DFT results

Q: What does PBEsol+D3 give for γ-indium monoselenide (R3m) (pressure: 3 GPa)?
A: The volume is 25.8 Å³/atom.

Q: What does PET-OMat-S+D3(BJ) (machine-learned potential) give for CdHg4Te5 (I-4m2) (-0.75% biaxial strain parallel to (100))?
A: The volume is 34.8 Å³/atom.

Task: estimate the revTPSS result for CrF6Rb2 (Fm-3m) (+3% biaxial strain parallel to (001)).
Answer: volume 18.4 Å³/atom
Measurements on unstrained CrF6Rb2 (Fm-3m) find a volume of 17.20 Å³/atom (diffraction).

Q: What does GGA-PBEsol give for Mo2Re (Fmmm) (-1% biaxial strain parallel to (001))?
A: The volume is 14.9 Å³/atom.

Q: What does r2SCAN meta-GGA give for MoN2Ta (Imm2)?
A: The volume is 10.5 Å³/atom.

Q: What does DFT-LDA give for Cd4MgO8Zn3 (Pm) (-1.2% uniaxial strain parallel to [001])?
A: The volume is 13.3 Å³/atom.

Q: What does PET-MAD-S 1.6 (machine-learned potential) give for AlBaSi (P-6m2)?
A: The volume is 27.7 Å³/atom.

Task: estimate the GFN1-xTB (tight binding) result for As2Ga3P (Imm2) (-1.5% uniaxial strain parallel to [001]).
Answer: volume 23.3 Å³/atom

Task: estimate the rev-vdW-DF2 result for AlBNAs (R3m) (at 1 GPa).
Answer: volume 12.7 Å³/atom

Task: estimate the PET-OMAD-S (machine-learned potential) result for Cd3HgTe4 (P-43m).
Answer: volume 34.4 Å³/atom

Task: estimate the PET-OMat-S (machine-learned potential) result for WGeSi (I4mm) (+1% biaxial strain in the (001) plane).
Answer: volume 14.8 Å³/atom

Q: What does optB88-vdW give for Zr2Ni (I4/mcm)?
A: The volume is 18.2 Å³/atom.
Experimentally, Zr2Ni (I4/mcm) has a volume of 18.47 Å³/atom (diffraction).

Task: estimate the PET-OMAD-S+D3(BJ) (machine-learned potential) result for InO6Sc3 (R3) (+1% biaxial strain parallel to (0001)).
Answer: volume 11.7 Å³/atom

Q: What does GGA-PBEsol give for ZrRuN2 (R-3m)?
A: The volume is 10.3 Å³/atom.

Q: What does PET-OMAD-S (machine-learned potential) give for GaAl2Sb3 (Imm2)?
A: The volume is 28.9 Å³/atom.

Q: What does PET-OMAD-S (machine-learned potential) give for tausonite (strontium titanate) (+2.4% biaxial strain parallel to (110))?
A: The volume is 12.2 Å³/atom.
In experiments on unstrained SrTiO3 (Pm-3m), the volume is 11.85 Å³/atom (diffraction).

Q: What does GGA-PBE give for rock-salt strontium telluride (Fm-3m)?
A: The volume is 38.0 Å³/atom.

Task: estimate the GGA-PBE result for Al2LaO6Ti (I-42m).
Answer: volume 10.3 Å³/atom

Task: estimate the MACE-MPA-0 (machine-learned potential) result for CSn5 (P3m1).
Answer: volume 28.8 Å³/atom

Task: estimate the GGA-PBE result for Ni3Ag3GaBi (Pmm2) (at 5 GPa).
Answer: volume 16.1 Å³/atom

Q: What does GGA-PBE give for Ag2PdSn (Pm) (+0.8% uniaxial strain along [100])?
A: The volume is 18.3 Å³/atom.

Task: estimate the GGA-PBEsol result for AlGaIn2N4 (P3m1) (-1.2% uniaxial strain parallel to [0001]).
Answer: volume 13.1 Å³/atom

Task: estimate the BLYP result for bcc indium (-2% uniaxial strain parallel to [111]).
Answer: volume 31.5 Å³/atom
As measured, unstrained In (I4/mmm) has a volume of 25.49 Å³/atom (diffraction).

Task: estimate the MACE-MPA-0 (machine-learned potential) result for Bi2KLiO6 (R3).
Answer: volume 14.4 Å³/atom